compound & space group & system & method & remark & result & expt. \\
\hline
rhombohedral scandium aluminate (ScAlO₃) & R32 & - & r2SCAN meta-GGA & - & calculated lowest direct bandgap 5.089 eV & - \\
hexagonal boron nitride & - & under uniaxial strain of +2% in the [0001] direction & DFT-LDA & - & V/N 8.9 Å3/atom & unstrained BN (P63/mmc): volume 9.04 Å³/atom (diffraction) \\
monoclinic Nb₂TiN₃ & C2/m & C2/m ordered phase & DFT (PBE) & - & D(E) averaged from about 0.4 eV below to about 0.4 eV above E_F 0.439 states/eV per atom & - \\
orthorhombic perovskite BTO & - & +1.5% strain along the [001] axis, no transverse cell relaxation & r2SCAN meta-GGA & - & calculated bandgap 2.75 eV & unstrained BaTiO3 (P4mm): band gap 3.1 eV (single crystal) \\
monoclinic Al₆Cu₂Rh & C2/m & - & DFT (PBE) & - & V/N 16.6 Å3/atom & - \\
rhombohedral AlVO₃ & R32 & - & DFT (PBEsol) & - & magnetization M 0.40 Bohr magnetons per atom & - \\
trigonal GaInBi₂O₆ & P-3m1 & - & DFT-LDA & doubtful: the gap is so narrow that the bands may be crossed or inverted & calculated bandgap 0.09 eV & - \\
tetragonal Bi₂Th & P4/nmm & at a pressure of 2 GPa & DFT (PBEsol) & - & V/N 30.1 Å3/atom & Bi2Th (P4/nmm) at ambient pressure: volume 31.27 Å³/atom (diffraction) \\
monoclinic ScB₂N₃ & C2/m & - & rVV10 & - & V/N 9.1 Å3/atom & - \\
rhombohedral Cu₃AuO₂ & R-3m & at a pressure of 2.5 GPa & BLYP & - & harmonic average of the effective mass of holes over crystal directions 0.407 m_e & - \\
rhombohedral GeSi₄ & R3m & -1.5% (0001) biaxial strain & DFT (PBE) & - & calculated bandgap 0.50 eV & Si0.8Ge0.2 (alloy, amorphous): optical gap 1.62 eV (film, hydrogenated (a-Si1-xGex:H), glow discharge) \\
orthorhombic ZrSi₂O₆ & C222 & -3% (100) biaxial strain & HSE06@PBE & - & calculated bandgap 6.79 eV & - \\
trigonal Y₃C₂I & P-3m1 & - & r2SCAN meta-GGA & - & calculated bandgap 0.64 eV & - \\
tetragonal PbZrBa₂O₆ & P4/mmm & - & DFT (PBE) & - & cell length a 6.033 Å; c-axis length 4.288 Å; density 7.119 g/cm³; avg. NN distance r_NN 2.289 Å; shortest bond length from O to its first coordination sphere 2.085 Å; maximum first-shell O–neighbour separation r_max 2.181 Å & - \\
rhombohedral Cr₃TiO₆ & R3 & - & MACE-MPA-0 (machine-learned potential) & - & V/N 10.7 Å3/atom & - \\
Ba2RuMnO6 & C2/m & - & PBE+U & - & magnetization M 0.17 Bohr magnetons per atom & - \\
rhombohedral Al₂In₃NP₄ & R3m & - & PET-OMat-S (machine-learned potential) & - & ΔE_f -0.25 eV/atom & - \\
trigonal Hf₂ZrS₆ & P-3m1 & - & rev-vdW-DF2 & - & V/N 22.3 Å3/atom & - \\
Ta2WMo3C6 & Cm & - & DFT (PBEsol) & - & D(E) averaged from about 0.4 eV below to about 0.4 eV above E_F 0.462 states/eV per atom & - \\
EuNi9In2 & P4/mbm & - & PBE+U & - & cell length a 8.278 Å; c-axis length 4.897 Å & a = 8.246, c = 4.84 Å (YNi9In2 type) \\
tetragonal AuYSb₂ & P4/nmm & - & DFT (PBE) & - & D(E) averaged from about 0.2 eV below to about 0.2 eV above E_F 0.321 states/eV per atom & - \\
trigonal C₂Si & P3m1 & -3.6% (0001) biaxial strain & DFT (PBE) & - & E_strained − E_unstrained 47.61 meV/atom; average in-plane stress (tensile positive) -25.07 GPa & - \\
tetragonal Hf₂CaBaO₆ & P4/mmm & at a pressure of 6 GPa & r2SCAN meta-GGA & - & calculated lowest direct bandgap 4.365 eV & - \\
HfNiSi & F-43m & at 4 GPa & HSE06 hybrid DFT & - & calculated lowest direct bandgap 1.602 eV & - \\